## SnTi3O8 (Cmmm)
GGA-PBEsol results
lowest optical phonon at the zone centre (negative if imaginary): -38.02 cm⁻¹
mean electronic relative permittivity: 6.836

## N-phase sodium niobate, -1.5% uniaxial strain along [0001]
optB86b-vdW results
remark: doubtful
mean electron mass: 0.97 electron masses

## orthorhombic Mg₃SbAs (Cmme), at 1.5 GPa
LAK results
density of states within about 0.2 eV of the Fermi level: 0.031 states/eV per atom

## In (Im-3m)
GGA-PBE results
volume: 27.8 Å³ per atom
experiment: In (I4/mmm): volume = 26.02 Å³/atom (diffraction)

## trigonal GeWS₂Te₂ (P3m1)
rev-vdW-DF2 results
density: 7.086 g/cm³
mean distance to the nearest neighbour: 2.673 Å
lattice constant a: 3.424 Å
lattice constant c: 13.29 Å
mean distance from the Ge site to its 12 nearest neighbours: 3.156 Å

## monoclinic NiV₂S₄ (C2/m), +1.12% shear strain between [100] and [010]
PET-OMat-S (machine-learned potential) results
energy relative to the unstrained cell: 0.238 meV/atom
shear stress: 0.468 GPa

## monoclinic ordered Hf₀.₂₅Ti₀.₇₅Si (Pm), -1.5% uniaxial strain along [100]
PET-OMat-S (machine-learned potential) results
energy relative to the unstrained cell: 3.036 meV/atom
uniaxial stress, positive in tension: -4.196 GPa

## tetragonal RuCoPtSi₆ (I4mm)
GGA-PBE results
energy of formation: -0.40 eV per atom

## tetragonal NbP (niobium phosphide) (I4₁md), -3% biaxial strain in the (110) plane
GGA-PBEsol results
energy relative to the unstrained cell: 44.57 meV/atom
mean in-plane stress, positive in tension: -16.05 GPa

## monoclinic PtPd₂NiSi₄ (Pm)
MACE-MPA-0 (machine-learned potential) results
energy of formation: -0.57 eV per atom

## tetragonal SrMnSbF (P4/nmm), +0.75% biaxial strain in the (001) plane
GGA-PBEsol results
largest spin moment on one atom: 3.532 μB
energy relative to the unstrained cell: 0.469 meV/atom
mean in-plane stress, positive in tension: 0.539 GPa

## Sr2HfTiO6 (Amm2), -3% uniaxial strain along [010]
GGA-PBEsol results
lattice constant a: 7.969 Å
lattice constant b: 5.525 Å
lattice constant c: 5.795 Å
density: 6.477 g/cm³
mean distance to the nearest neighbour: 2.072 Å
shortest distance from Sr to its first shell of neighbours: 2.673 Å

## orthorhombic TiNiAl (Amm2)
GGA-PBE results
net moment: 0.17 μB per atom

## orthorhombic MgSiAs₂ (magnesium silicon arsenide) (Pna2₁)
HSE06@PBE results
calculated band gap: 2.05 eV
experiment: MgSiAs2 (I-42d): optical gap = 1.83 eV (at an unstated temperature)

## tetragonal ordered Sn₀.₂₅Si₀.₇₅ (P4̄m2)
DFT-LDA results
remark: without LO-TO splitting
top optical phonon: 465 cm⁻¹

## rhombohedral Ti₂NbTa₂C₅ (R3m), -0.5% biaxial strain in the (0001) plane
PET-MAD-S 1.6 (machine-learned potential) results
volume: 10.7 Å³ per atom

## hexagonal diamond (carbon), at 6 GPa
PBEsol+D3 results
volume: 5.5 Å³ per atom
experiment: C (P63/mmc) at ambient pressure: volume = 5.56 Å³/atom (diffraction)

## tetragonal ordered Sc₀.₇₅In₀.₂₅N (P4/mmm)
GW (G0W0@PBE) results
calculated band gap: 1.27 eV

## cubic Ba₃WSe₆ (Fm3̄m)
GGA-PBE results
energy of formation: -1.07 eV per atom

## zincblende copper(I) chloride
r²SCAN results
calculated band gap: 0.95 eV
experiment: band gap = 3.4 eV (direct)

## orthorhombic ordered Hf₀.₅Zr₀.₅WCr (Imm2), +1.6% uniaxial strain along [010]
SevenNet-0 (machine-learned potential) results
energy relative to the unstrained cell: 2.117 meV/atom
uniaxial stress, positive in tension: 2.512 GPa

## monoclinic MgP₂O₆ (magnesium metaphosphate) (C2/c)
GGA-PBE results
density: 2.852 g/cm³
mean distance to the nearest neighbour: 1.585 Å
lattice constant a: 9.815 Å
lattice constant b: 8.992 Å
lattice constant c: 5.054 Å
β of the conventional cell: 107.9 °
experiment: MgP2O6 (amorphous): density = 2.43 g/cm³ (melt-quenched glass)

## cubic BaPd₂ (Fd3̄m), on the lattice of CaPd2
PET-OMat-S (machine-learned potential) results
longitudinal speed of sound in a polycrystal: 4.588 km/s
transverse speed of sound in a polycrystal: 2.200 km/s
elastic Debye temperature: 274.5 K

## cubic BaTiO3 (Pm-3m)
BLYP results
volume: 13.6 Å³ per atom
experiment: volume = 13.61 Å³/atom (diffraction)

## rhombohedral Ba₄ZrO₆ (R3̄c)
r²SCAN results
remark: doubtful: it includes the strain energy of another functional's geometry
energy of formation: -3.15 eV per atom

## orthorhombic BaMnAs (P2₁2₁2₁)
GGA-PBE results
energy of formation: -0.48 eV per atom

## LiNbO3-type magnesium metasilicate, +2.4% biaxial strain in the (0001) plane
GGA-PBE results
static permittivity: 16.8
experiment: unstrained MgSiO3 (enstatite, Pbca): static permittivity = 8.23 (natural mineral)

## tetragonal MgC₂ (magnesium acetylide) (I4/mmm)
HSE06@PBE results
calculated band gap: 2.60 eV

## Mn2CoWO6 (R3)
PBE+U results
volume: 11.7 Å³ per atom

## trigonal tellurium
GGA-PBEsol results
volume: 31.9 Å³ per atom
experiment: volume = 33.99 Å³/atom (diffraction)

## rhombohedral Pb₂SrP₂O₈ (R3̄m), on the lattice of Ba2SrP2O8
GGA-PBEsol results
mean distance to the nearest neighbour: 1.753 Å
mean distance from the Pb site to its 10 nearest neighbours: 2.822 Å

## tetragonal Mg₁₄CuMnO₁₆ (P4/mmm)
GGA-PBEsol results
volume: 9.4 Å³ per atom